Simulation summary

Calculations on fluorite CdF₂ (Fm3̄m) with optB88-vdW yield a TO phonon at Γ of 213 cm⁻¹. In experiments on it, the zone-centre TO phonon is 206 cm⁻¹ (fluorite, 298 K).
With DFT-PBE, we obtain for B2 HfCo (Pm3̄m) a lattice constant a of 3.169 Å. Experimentally, it has a = 3.165 Å (primitive cubic, powder, mechanically alloyed).
Calculations on P1 Yb1 (Fm3̄m) with DFT (r2SCAN) (remark: in its own antiferromagnetic order) yield a magnetic moment of 0.00 μB per atom.
Calculations on AlB2-type VB₂ (P6/mmm) with B3LYP yield an elastic constant C33 of 534 GPa, an elastic constant C44 of 214 GPa and an elastic constant C66 of 293 GPa.
With r2SCAN0, we obtain for Al3 Li1 N4 Sr1 (P1̄) a calculated band gap of 5.18 eV. As measured, Al3 Li1 N4 Sr1 (P-1) has an optical gap of 4.7 eV.
Calculations on K2 Mo3 O10 (C2/c) with revPBE+D3 (remark: of the electrons alone, at long wavelengths) yield a refractive index of 1.79 and a birefringence of 0.105.
Calculations on CsCl-type CsBr (Pm3̄m) with DFT-PBE yield a formation energy of -1.77 eV per atom. Measurements on it find a formation enthalpy of -94.3 kcal/mol (CsCl type, 298 K).
Calculations on orthorhombic I (Cmce) with LAK yield a lattice constant a of 7.601 Å, a lattice constant b of 4.887 Å and a lattice constant c of 9.941 Å. Measurements on it find a = 7.159, b = 4.691, c = 9.801 Å (100 K, diffraction, on the paper's own axes).
With revPBE, Reuss's bound, as under hydrostatic pressure, we obtain for FeSiO3 (Pbca) a bulk modulus of 82 GPa. In experiments on it, the bulk modulus is 101 GPa (ferrosilite, 298 K, adiabatic, Voigt-Reuss-Hill average).
Calculations on olivine-type Tm₂ZnS₄ with rVV10 yield a lattice constant a of 13.404 Å, a lattice constant b of 7.805 Å and a lattice constant c of 6.322 Å. In the lab, it shows a = 13.308, b = 7.769, c = 6.285 Å (diffraction, on the paper's own axes).
With PET-OMAD, Reuss's bound at 300 K, on a structure that the potential relaxed and DFT didn't, we obtain for Al1 N1 a bulk modulus of 187 GPa. Measurements on it find a bulk modulus of 201 GPa (ceramic, hot pressed, 1% porosity).
Calculations on rock-salt SrS (Fm3̄m) (on the r2SCAN+rVV10 structure) with r2SCAN0 yield a calculated least direct gap of 4.93 eV. In experiments on it, the smallest direct gap is 4.83 eV (NaCl type, single crystal, 2 K, direct gap at X point).
Calculations on O6 Sr1 Ta2 (Pnma) with r2SCAN+D3 yield a calculated band gap of 3.87 eV. Experiment gives it a band gap of 4.4 eV (powder, diffuse-reflection absorption spectroscopy).
Calculations on HfRh3 (Pm-3m) with revPBE yield a magnetic moment of 0.00 μB per atom.
With r2SCAN0, we obtain for tetragonal CsAuI₃ perovskite (I4/mmm) a formation energy of -0.88 eV per atom.
Calculations on Ba3 Cl1 O10 P3 (Pca2₁) with B3LYP yield a calculated least direct gap of 7.17 eV.
With r2SCANh, we obtain for orthorhombic PdS2 (Pbca) a volume of 20.2 Å³ per atom. Experimentally, it has a volume of 18.99 Å³/atom (diffraction).
Calculations on rock-salt MgS (Fm-3m) with RPBE yield an elastic constant C33 of 127 GPa, an elastic constant C44 of 52.5 GPa and an elastic constant C66 of 52.5 GPa.
With DFT (r2SCAN), we obtain for Heusler Ru2HfSn (Fm-3m) a cohesive energy of 6.24 eV per atom.
With r2SCAN+rVV10, we obtain for Mn4 Nb2 O9 (P3̄c1) a formation energy of -2.48 eV per atom.
Calculations on triclinic CuWO₄ with revPBE+D3 yield a volume of 11.3 Å³ per atom. As measured, it has a volume of 11.02 Å³/atom (diffraction).
Calculations on Ni2 P1 (P6̄2m) with r2SCANh yield a formation energy of -0.52 eV per atom. Measurements on it find a formation enthalpy of -44 kcal/mol (298 K).
With hybrid DFT (HSE06), we obtain for Mn5Si3-type Zr5Si3 (P63/mcm) a lattice constant a of 7.947 Å and a lattice constant c of 5.589 Å. When Zr5Si3 (P63/mcm) is measured, a = 7.885, c = 5.558 Å (Mn5Si3 type).
Calculations on B1 Co1 (Pnma) with AM05 yield a spin moment of Co of 0.00 μB.
Calculations on kieserite-type FeSO₄·H₂O with revPBE+D3 (remark: D3 may have made this false; in its own antiferromagnetic order) yield a magnetic moment of 0.00 μB per atom.
With r2SCAN+D3, we obtain for orthorhombic YF₃ (Pnma) a lattice constant a of 6.373 Å, a lattice constant b of 6.846 Å and a lattice constant c of 4.354 Å. As measured, it has a = 6.354, b = 6.854, c = 4.395 Å (diffraction, on the paper's own axes).
Calculations on Bi1 Cl1 Te1 (P6₃mc) (on the r2SCAN+rVV10 structure) with mTASK yield a calculated band gap of 2.32 eV. When it is measured, the band gap is 0.7 eV (polar hexagonal layered, optical spectroscopy).
Calculations on spinel Sn₃N₄ with DFT-PBEsol yield a lattice constant a of 9.041 Å. When Sn3N4 (Fd-3m) is measured, a = 9.033 Å (powder X-ray diffraction).
With DD-RSH-CAM with spin-orbit coupling, we obtain for Ag5 I1 O6 (R3̄c) (on the r2SCAN structure) a calculated least direct gap of 1.70 eV. In experiments on it, the band gap is 1.4 eV (optical).
Calculations on Hg1 Pt1 (P4/mmm) with BEEF-vdW yield a lattice constant a of 3.065 Å and a lattice constant c of 3.979 Å. When it is measured, a = 2.971, c = 3.825 Å (diffraction).
With DFT-PBE, we obtain for tetragonal CaWO₄ a static dielectric constant of 11.4. Measurements on it find a static permittivity of 10 (ceramic, microwave frequency, sintered 1150 C).
With optB86b-vdW, we obtain for K2 Se6 Sn2 Zn1 (P4/ncc) a volume of 29.7 Å³ per atom. In the lab, it shows a volume of 29.55 Å³/atom (293 K, diffraction).